Simulation summary

Formula & Space group & System & Theory & Result & experiment \\
\hline
ordered PbS$_{0.5}$Se$_{0.5}$ & P4/nmm, #129 & -1.6% uniaxial strain along [001] & r2SCAN meta-GGA & lattice parameter along the a axis 4.304 Å; cell parameter along the c axis 11.98 Å; ρ 7.859 g/cm³; nearest-neighbor distance averaged over all atoms 2.959 Å; minimum first-shell distance around Pb 2.920 Å; distance from Pb to its farthest first-shell neighbor 3.068 Å & - \\
CoAuSe$_{4}$ & P2$_{1}$/c, #14 & - & GGA-PBE & lattice parameter along the a axis 6.506 Å; b lattice parameter 6.015 Å; cell parameter along the c axis 6.045 Å; ρ 8.040 g/cm³; nearest-neighbor distance averaged over all atoms 2.453 Å; conventional unit-cell parameter β 93.08 ° & - \\
Mg2CrIr5B2 & P4/mbm & - & GGA-PBE & lattice parameter along the a axis 9.461 Å; cell parameter along the c axis 2.923 Å & - \\
WSSe & P$\bar{6}$m2, #187 & at 1 GPa & PBE+D3(BJ) & lattice parameter along the a axis 3.203 Å; cell parameter along the c axis 12.30 Å; ρ 8.959 g/cm³; nearest-neighbor distance averaged over all atoms 2.468 Å; mean W-site bond distance (CN = 6) 2.468 Å & - \\
K$_{2}$VO$_{3}$ & Cmcm, #63 & - & PBE+U & lattice parameter along the a axis 10.11 Å; b lattice parameter 7.021 Å; cell parameter along the c axis 5.504 Å & - \\
Cd$_{2}$TiSnO$_{6}$ & R3, #146 & +1% biaxial strain in the (0001) plane & GGA-PBEsol & lattice parameter along the a axis 5.434 Å; cell parameter along the c axis 14.73 Å; ρ 6.447 g/cm³; nearest-neighbor distance averaged over all atoms 2.033 Å; minimum first-shell distance around Ti 1.916 Å; distance from Ti to its farthest first-shell neighbor 2.078 Å & - \\
Ga$_{3}$AlP$_{3}$As & Cm, #8 & - & GGA-PBE & lattice parameter along the a axis 13.05 Å; b lattice parameter 3.935 Å; cell parameter along the c axis 6.812 Å; ρ 3.897 g/cm³; nearest-neighbor distance averaged over all atoms 2.391 Å; conventional unit-cell parameter β 100.0 ° & - \\
ordered CdS$_{0.75}$Se$_{0.25}$ & Pmm2, #25 & +0.8% biaxial strain in the (001) plane & GGA-PBE & lattice parameter along the a axis 4.271 Å; b lattice parameter 8.549 Å; cell parameter along the c axis 5.920 Å; ρ 4.799 g/cm³; nearest-neighbor distance averaged over all atoms 2.584 Å; minimum first-shell distance around Cd 2.568 Å & - \\
Gd2Cd6Si3 & P-62m & - & PBE+U & lattice parameter along the a axis 8.168 Å; cell parameter along the c axis 4.233 Å & - \\
HfZrTi2O8 & P-4m2 & -1.6% biaxial strain in the (110) plane & GGA-PBEsol & lattice parameter along the a axis 3.889 Å; cell parameter along the c axis 9.926 Å; ρ 5.462 g/cm³; nearest-neighbor distance averaged over all atoms 1.970 Å; minimum first-shell distance around Ti 1.953 Å; distance from Ti to its farthest first-shell neighbor 1.975 Å & - \\
Cd$_{6}$Se$_{5}$Te & Cm, #8 & +0.8% biaxial strain in the (100) plane & DFT-LDA & lattice parameter along the a axis 22.14 Å; b lattice parameter 4.344 Å; cell parameter along the c axis 7.096 Å; ρ 5.823 g/cm³; nearest-neighbor distance averaged over all atoms 2.626 Å; minimum first-shell distance around Te 2.744 Å & - \\
TiHf$_{3}$C$_{3}$N & R3m, #160 & -1% biaxial strain in the (0001) plane & GGA-PBE & lattice parameter along the a axis 3.195 Å; cell parameter along the c axis 31.54 Å; ρ 11.31 g/cm³; nearest-neighbor distance averaged over all atoms 2.239 Å; minimum first-shell distance around Ti 2.201 Å; distance from Ti to its farthest first-shell neighbor 2.243 Å & - \\
ordered MnSe$_{0.5}$Te$_{0.5}$ & P$\bar{6}$m2, #187 & - & GGA-PBE & lattice parameter along the a axis 3.929 Å; cell parameter along the c axis 6.367 Å; ρ 6.173 g/cm³; nearest-neighbor distance averaged over all atoms 2.740 Å & - \\
TiNb$_{2}$N$_{3}$ & Immm, #71 & -1% uniaxial strain along [001] & GGA-PBE & lattice parameter along the a axis 3.084 Å; b lattice parameter 4.367 Å; cell parameter along the c axis 9.240 Å; ρ 7.359 g/cm³; nearest-neighbor distance averaged over all atoms 2.149 Å; minimum first-shell distance around Nb 2.188 Å & - \\
TbMnSi2 & Pnma & - & GGA-PBE & lattice parameter along the a axis 6.669 Å; b lattice parameter 6.091 Å; cell parameter along the c axis 6.598 Å & - \\
Zn$_{4}$AlVO$_{8}$ & P2/m, #10 & - & GGA-PBE & lattice parameter along the a axis 5.244 Å; b lattice parameter 2.981 Å; cell parameter along the c axis 9.427 Å; ρ 5.281 g/cm³; nearest-neighbor distance averaged over all atoms 1.905 Å; conventional unit-cell parameter β 94.21 ° & - \\
VHfTaC3 & P-3m1 & -1.6% uniaxial strain along [0001] & GGA-PBE & lattice parameter along the a axis 3.168 Å; cell parameter along the c axis 15.00 Å; ρ 11.37 g/cm³; nearest-neighbor distance averaged over all atoms 2.192 Å; minimum first-shell distance around Hf 2.252 Å; distance from Hf to its farthest first-shell neighbor 2.305 Å & - \\
Pb$_{2}$CGe & P3m1, #156 & at 2 GPa & rev-vdW-DF2 & lattice parameter along the a axis 3.572 Å; cell parameter along the c axis 25.23 Å; ρ 8.915 g/cm³; nearest-neighbor distance averaged over all atoms 2.545 Å; minimum first-shell distance around Ge 2.802 Å; distance from Ge to its farthest first-shell neighbor 3.178 Å & - \\
GeSi$_{2}$C$_{2}$Sn & P3m1, #156 & +2.4% biaxial strain in the (0001) plane & GGA-PBEsol & lattice parameter along the a axis 3.572 Å; cell parameter along the c axis 8.663 Å; ρ 4.711 g/cm³; nearest-neighbor distance averaged over all atoms 2.001 Å; minimum first-shell distance around Si 1.863 Å; distance from Si to its farthest first-shell neighbor 2.134 Å & - \\
ZrGeSi$_{2}$O$_{8}$ & C2/m, #12 & at 6 GPa & r2SCAN meta-GGA & lattice parameter along the a axis 8.694 Å; b lattice parameter 5.779 Å; cell parameter along the c axis 4.391 Å; ρ 5.241 g/cm³; nearest-neighbor distance averaged over all atoms 1.811 Å; minimum first-shell distance around O 1.743 Å & - \\
MoSi$_{7}$C$_{8}$ & R3m, #160 & -0.5% uniaxial strain along [0001] & r2SCAN meta-GGA & lattice parameter along the a axis 3.089 Å; cell parameter along the c axis 61.62 Å; ρ 3.802 g/cm³; nearest-neighbor distance averaged over all atoms 1.893 Å; minimum first-shell distance around Mo 2.006 Å; distance from Mo to its farthest first-shell neighbor 2.105 Å & - \\
Pb$_{2}$ZrSnO$_{6}$ & Amm2, #38 & -1% biaxial strain in the (001) plane & GGA-PBEsol & lattice parameter along the a axis 4.086 Å; b lattice parameter 8.128 Å; cell parameter along the c axis 8.388 Å; ρ 8.588 g/cm³; nearest-neighbor distance averaged over all atoms 2.124 Å; minimum first-shell distance around Sn 2.011 Å & - \\
InGaO$_{3}$ & R$\bar{3}$, #148 & +0.8% biaxial strain in the (0001) plane & GGA-PBEsol & lattice parameter along the a axis 5.284 Å; cell parameter along the c axis 14.02 Å; ρ 6.835 g/cm³; nearest-neighbor distance averaged over all atoms 1.997 Å; minimum first-shell distance around O 1.966 Å; distance from O to its farthest first-shell neighbor 2.281 Å & - \\
epsilon-ZrH$_{2}$ & - & at 12 GPa & GGA-PBEsol & lattice parameter along the a axis 3.465 Å; cell parameter along the c axis 4.135 Å; ρ 6.237 g/cm³; nearest-neighbor distance averaged over all atoms 2.017 Å; minimum first-shell distance around Zr 2.017 Å; distance from Zr to its farthest first-shell neighbor 2.017 Å & ZrH2 (I4/mmm) at ambient pressure: density = 5.67 g/cm³ (listed for the tritide); ZrH2 (body-centred tetragonal, I4/mmm) at ambient pressure: a = 3.522, c = 4.449 Å (powder, X-ray diffraction) \\
InBSb$_{2}$ & P3m1, #156 & -0.8% biaxial strain in the (11-20) plane & GGA-PBEsol & lattice parameter along the a axis 4.032 Å; cell parameter along the c axis 7.085 Å; ρ 6.089 g/cm³; nearest-neighbor distance averaged over all atoms 2.420 Å; minimum first-shell distance around In 2.713 Å; distance from In to its farthest first-shell neighbor 2.782 Å & - \\
Cu2InGaO4 & Pmma & - & GGA-PBE & lattice parameter along the a axis 11.62 Å; b lattice parameter 3.187 Å; cell parameter along the c axis 5.554 Å; ρ 6.065 g/cm³; nearest-neighbor distance averaged over all atoms 1.921 Å; minimum first-shell distance around Cu 1.862 Å & - \\
ZrNbCN & P4mm, #99 & -1.5% biaxial strain in the (001) plane & GGA-PBE & lattice parameter along the a axis 3.172 Å; cell parameter along the c axis 18.29 Å; ρ 7.586 g/cm³; nearest-neighbor distance averaged over all atoms 2.238 Å; minimum first-shell distance around N 2.243 Å; distance from N to its farthest first-shell neighbor 2.358 Å & - \\
wurtzite CdS & P63mc & -1.2% biaxial strain in the (11-20) plane & GGA-PBEsol & lattice parameter along the a axis 4.107 Å; cell parameter along the c axis 6.640 Å; ρ 4.883 g/cm³; nearest-neighbor distance averaged over all atoms 2.515 Å; minimum first-shell distance around Cd 2.515 Å; distance from Cd to its farthest first-shell neighbor 2.521 Å & unstrained CdS (hexagonal, P63mc): density = 4819 kg/m³, or 4.819 g/cm³ (single crystal, 298 K); unstrained CdS (wurtzite, P63mc): a = 4.13, c = 6.74 Å (300 K) \\
Ba2SrTi3O9 & Pmm2 & - & GGA-PBE & lattice parameter along the a axis 3.974 Å; b lattice parameter 11.92 Å; cell parameter along the c axis 4.147 Å; ρ 5.491 g/cm³; nearest-neighbor distance averaged over all atoms 2.082 Å & - \\
cubic WO$_{3}$ & - & - & GGA-PBE & lattice parameter along the a axis 3.823 Å; ρ 6.892 g/cm³; nearest-neighbor distance averaged over all atoms 1.911 Å; minimum first-shell distance around O 1.911 Å; distance from O to its farthest first-shell neighbor 1.911 Å & a = 3.772 Å (powder); WO3 (monoclinic, P21/c): density = 7.2 g/cm³ \\
Bi$_{5}$SbSeTe$_{8}$ & - & isolated sheet & GGA-PBEsol & lattice parameter along the a axis 4.298 Å; b lattice parameter 22.39 Å; nearest-neighbor distance averaged over all atoms 3.039 Å; geometric thickness (center to center of the outermost atoms) 7.478 Å; minimum first-shell distance around Sb 2.951 Å; distance from Sb to its farthest first-shell neighbor 3.151 Å & - \\
InAl$_{3}$P$_{2}$As$_{2}$ & R3m, #160 & -2.25% biaxial strain in the (0001) plane & GGA-PBEsol & lattice parameter along the a axis 3.925 Å; cell parameter along the c axis 79.64 Å; ρ 3.821 g/cm³; nearest-neighbor distance averaged over all atoms 2.399 Å; minimum first-shell distance around As 2.424 Å; distance from As to its farthest first-shell neighbor 2.615 Å & - \\